First-principles data

Crystal & Symmetry & System & Method & Result & observed \\
\hline
LuNi$_{5}$ & P6/mmm & [0001] axis strained uniaxially by +3% & r2SCAN & density of states within about 0.2 eV of the Fermi level 0.751 states/eV per atom; spin polarisation near the Fermi level -53.87 %; largest spin moment on one atom 0.474 μB & - \\
ScGe$_{2}$SbTe$_{5}$ & P3m1 & (0001) plane strained biaxially by -2% & GW (G0W0@r²SCAN) & calculated band gap 0.54 eV & - \\
In$_{4}$AlP$_{4}$As & R3m & (11$\bar{2}$0) plane strained biaxially by -2% & PBEsol & calculated smallest direct gap 0.523 eV & - \\
CuAu-ordered In$_{0.5}$Ga$_{0.5}$Sb & - & - & PBEsol & elastic constant C44 31.43 GPa; Poisson's ratio (Hill average) 0.278; Vickers hardness (empirical estimate) 3.683 GPa; longitudinal speed of sound in a polycrystal 3.749 km/s; transverse speed of sound in a polycrystal 2.080 km/s; elastic Debye temperature 218.4 K & - \\
CsKCuBrCl$_{6}$ & P4/nmm & - & MACE-MPA-0 (machine-learned potential) & highest zone-centre vibration of the computed cell 350.5 cm⁻¹; energy relative to the I-4m2 order -4.517 meV/atom & - \\
C$_{6}$H$_{6}$In$_{2}$Br$_{2}$Se$_{4}$ & P$\bar{1}$ & at a pressure of 1 GPa & CAM-B3LYP+SOC & calculated smallest direct gap 6.710 eV & - \\
ZrAlMoN3 & I4mm & - & PBEsol & volume 10.1 Å³/atom & - \\
TiMo3Ge8 & Pm & - & MS-B86bl & density of states within about 0.4 eV of the Fermi level 0.404 states/eV per atom & - \\
Ag$_{6}$CdIn & P4/mmm & - & WC & bulk modulus 115 GPa & - \\
Ca$_{2}$CuGe$_{2}$ & C2/m & [100] axis strained uniaxially by -1% & PET-OMat-S (machine-learned potential) & volume 21.5 Å³/atom & - \\
V2Ir3Zn & P4/mmm & at 4.5 GPa & r2SCAN & volume 13.5 Å³/atom & - \\
AlAsO$_{4}$ & P2$_{1}$ & - & PBEsol & volume 14.9 Å³/atom & AlAsO4 (P3121): volume 13.68 Å³/atom (diffraction) \\
CdSiAs$_{2}$ & Amm2 & - & PBEsol & formation energy 0.04 eV/atom & CdSiAs2 (I-42d): formation enthalpy -74.5 kJ/mol \\
Zr$_{2}$PdSi$_{2}$ & Immm & at a pressure of 1.5 GPa & r²SCAN+rVV10 & density of states within about 0.2 eV of the Fermi level 0.561 states/eV per atom & - \\
BaSrAgBi & F$\bar{4}$3m & - & HSE06 & median energy of the optical transitions 0.938 eV & - \\
SbP$_{5}$ & Cm & (001) plane strained biaxially by -1.5% & HSE06+D3(BJ) & calculated band gap 0.00 eV & - \\